Simulation summary

At the rigid-ion Morse (force field) level, Ba2ZrSnO6 (space group P4/mmm) (remark: without LO-TO splitting) shows a highest zone-center phonon of 839 cm⁻¹. According to PBE, trigonal In2AlSb3 (space group P3m1, no. 156) (remark: without LO-TO splitting) has a highest zone-center phonon of 300 cm⁻¹. According to PET-OMat-S+D3(BJ) (machine-learned potential), WMoS2Se2 (space group P3m1) (+1% biaxial strain in the (0001) plane) (remark: without LO-TO splitting) has a highest zone-center phonon of 438 cm⁻¹. According to PBE, chalcopyrite copper aluminum diselenide (space group I-42d, no. 122) (remark: without LO-TO splitting) has a highest zone-center phonon of 349 cm⁻¹. According to LDA, trigonal ordered MgCl1.5Br0.5 (space group P3m1, no. 156) (remark: without LO-TO splitting) has a highest zone-center phonon of 395 cm⁻¹. According to PBE, cubic tungsten dinitride (space group Fd-3m, no. 227) (+4.5% strain applied along the [001] axis) (remark: without LO-TO splitting) has a highest zone-center phonon of 1196 cm⁻¹. At the r2SCAN level, trigonal ScAlAs2 (space group P3m1, no. 156) (remark: without LO-TO splitting) shows a highest zone-center phonon of 333 cm⁻¹. At the PET-MAD-S 1.6 (machine-learned potential) level, rhombohedral Sn3CSi (space group R3m, no. 160) (remark: without LO-TO splitting) shows a highest zone-center phonon of 750 cm⁻¹. At the PBE level, tetragonal SrBaHf2O6 (space group P4/mmm, no. 123) (remark: without LO-TO splitting) shows a highest zone-center phonon of 750 cm⁻¹. At the MACE-MPA-0 (machine-learned potential) level, monoclinic La8N4Te3Se3 (space group Pm, no. 6) (remark: without LO-TO splitting) shows a highest zone-center phonon of 443 cm⁻¹. According to PBEsol, tetragonal AgPO2 (space group P4mm, no. 99) (under an applied pressure of 1.5 GPa) (remark: without LO-TO splitting) has a highest zone-center phonon of 594 cm⁻¹. At the r2SCAN level, a 2D form of niobium diselenide (remark: without LO-TO splitting) shows a highest zone-center phonon of 295 cm⁻¹. According to PET-MAD-S 1.6+D3(BJ) (machine-learned potential), monoclinic Br2Cl3F3 (space group Cm, no. 8) (remark: without LO-TO splitting) has a highest zone-center phonon of 468 cm⁻¹. At the PET-MAD-S 1.6 (machine-learned potential) level, ZnGeN2 (space group R3m) (remark: without LO-TO splitting) shows a highest zone-center phonon of 801 cm⁻¹. When ZnGeN2 (Pna21) is measured, the highest zone-centre phonon is 785.9 cm⁻¹ (single crystal, polarized micro-Raman). According to AM05, RbO4I (space group F-43m) (remark: without LO-TO splitting) has a highest zone-center phonon of 780 cm⁻¹. Measurements on RbO4I (I41/a) find a highest zone-centre phonon of 853.3 cm⁻¹ (powder, 293 K, Raman). According to PBEsol, cubic ordered AlSb0.25As0.75 (space group P-43m, no. 215) (remark: without LO-TO splitting) has a highest zone-center phonon of 382 cm⁻¹.